DFT results

With PET-MAD-S 1.6+D3(BJ) (machine-learned potential), we obtain for AuSbV2O7 [C2] (ε_biax = -1.5% in the (001) plane) a volume of 14 Å^3/atom.
Calculations on α-quartz SiO2 with rigid-ion Morse (force field) yield a volume of 13 Å^3/atom. Experiment gives it a volume of 12.58 Å³/atom (diffraction).
Calculations on Au4In7Sn [P-43m] with LDA yield a volume of 23 Å^3/atom.
Calculations on α-CsPbI3 with SCAN yield a volume of 50 Å^3/atom. In the lab, CsPbI3 (Pnma) shows a volume of 47.46 Å³/atom (295 K, diffraction).
With PBEsol, we obtain for LiInFe4O8 [F-43m] (remark: not the ground state) a volume of 11 Å^3/atom.
With PBE, we obtain for Sn3SiGe4 [P3m1] (+2% uniaxial strain parallel to [0001]) a volume of 28 Å^3/atom.
With PBE+D3(BJ), we obtain for GeSn3S7Se [P3m1] a volume of 22 Å^3/atom.
Calculations on TiMoSe2Te2 [P-6m2] with PBE+rVV10L yield a volume of 24 Å^3/atom.
With PET-OMAD-S (machine-learned potential), we obtain for W3GeSi5 [Cm] (+3% uniaxial strain parallel to [010]) a volume of 14 Å^3/atom.
With LDA, we obtain for ZnInAl [P4mm] a volume of 19 Å^3/atom.
With PBEsol, we obtain for SnSi4C5 [R3m] a volume of 11 Å^3/atom.
Calculations on InB5N6 [P3m1] with PBE yield a volume of 7 Å^3/atom.
With PET-OMat-S (machine-learned potential), we obtain for PbCdSSe [P4/mmm] a volume of 26 Å^3/atom.
Calculations on HfZrO4 [Pc] (-2.4% biaxial strain in the (001) plane) with PET-OMAD-S (machine-learned potential) yield a volume of 11 Å^3/atom.
With PBE, we obtain for rutile TiO2 [P42/mnm] a volume of 11 Å^3/atom. In the lab, TiO2 (P42/mnm) shows a volume of 10.38 Å³/atom (diffraction).
Calculations on MgCd2ZnS4 [P3m1] with r2SCAN yield a volume of 23 Å^3/atom.
Calculations on LiNbO3 [C2/m] with SevenNet-l3i5 (machine-learned potential) yield a volume of 13 Å^3/atom. When LiNbO3 (R3c) is measured, the volume is 10.62 Å³/atom (300 K, diffraction).
With PBEsol, we obtain for Pb2FeNbO6 [P4/mmm] (ε_biax = -1.6% in the (001) plane) a volume of 12 Å^3/atom.
With LDA, we obtain for trigonal Te (-3% uniaxial strain parallel to [1-100]) a volume of 32 Å^3/atom. When unstrained Te (P3121) is measured, the volume is 33.99 Å³/atom (diffraction).
Calculations on delta-NbNi3 (ε_biax = -2% in the (001) plane) with PET-MAD-S 1.6 (machine-learned potential) yield a volume of 12 Å^3/atom. As measured, unstrained NbNi3 (Pmmn) has a volume of 12.32 Å³/atom (diffraction).
Calculations on wurtzite CdTe [P63mc] with PBE yield a volume of 36 Å^3/atom. Experiment gives CdTe (F-43m) a volume of 34.01 Å³/atom (diffraction).
Calculations on Hg5Se2Te3 [Cm] with SevenNet-0 (machine-learned potential) yield a volume of 35 Å^3/atom.
With CHGNet 0.3.0 (machine-learned potential), we obtain for cubic CsSnBr3 [Pm-3m] (+0.8% biaxial strain in the (001) plane) a volume of 42 Å^3/atom.
With SevenNet-0 (machine-learned potential), we obtain for cubic PbTiO3 [Pm-3m] (started as Pmmm) a volume of 13 Å^3/atom. Measurements on PbTiO3 (P4mm) find a volume of 12.63 Å³/atom (diffraction).